Calculated properties

PdAu (Pmma) by EAM (force field) (remark: without LO-TO splitting) => top optical phonon 163 cm⁻¹
Cs2TeCl4I2 (I4/m) by DD-r2SCANH => calculated smallest direct gap 3.378 eV
Ti2Ir (#140), on the lattice of Zr2Ir by DFT-LDA => density of states within about 0.2 eV of the Fermi level 1.357 states/eV per atom
V2Al (#63), +3% biaxial strain in the (010) plane by DFT (PBEsol) (remark: without LO-TO splitting) => top optical phonon 381 cm⁻¹
B1 NaCl, +2.4% biaxial strain in the (110) plane by DFT (PBEsol) => volume 22.8 Å³ per atom [experimental value: unstrained NaCl (Fm-3m): volume 22.42 Å³/atom (295 K, diffraction)]
CaNi3Al2 (#191), at 4 GPa by LAK => volume 14.9 Å³ per atom
MgTiTeO6 (P312) by DFT (r2SCAN) => elastic constant C33 162.1 GPa, elastic constant C44 52.89 GPa, Poisson's ratio (Hill average) 0.279, longitudinal speed of sound in a polycrystal 6.710 km/s, transverse speed of sound in a polycrystal 3.713 km/s, elastic Debye temperature 550.7 K
Pb3SnSTe3 (R3m), -2% uniaxial strain along [0001] by DFT (r2SCAN) (remark: without LO-TO splitting) => top optical phonon 183 cm⁻¹
ZrTiAg (#107), +2% uniaxial strain along [100] by hybrid DFT (HSE06) => lowest optical phonon at the zone centre (negative if imaginary) 122.9 cm⁻¹
GaIn2BP4 (#38) by MS0 => energy of formation -0.10 eV per atom
scheelite ZrGeO4, +1.5% biaxial strain in the (001) plane, other dimensions held by hybrid DFT (HSE06) => calculated smallest direct gap 5.700 eV, energy relative to the unstrained cell 8.622 meV/atom, mean in-plane stress, positive in tension 8.574 GPa
Ti3NbCu2 (P4/mmm) by DFT (PBEsol) => volume 14.9 Å³ per atom
MgGaAl (I4mm) by PET-MAD-S 1.6 (machine-learned potential) => volume 18.0 Å³ per atom
TiNbO4 (#119), +2% uniaxial strain along [001] by DFT (r2SCAN) => net moment 0.11 μB per atom
Hf2SSeTe2 (#156) by rVV10 => lowest optical phonon at the zone centre (negative if imaginary) 20.17 cm⁻¹
Li3NbS3Te (#160), -2% biaxial strain in the (0001) plane by DFT (r2SCAN) (remark: without LO-TO splitting) => top optical phonon 479 cm⁻¹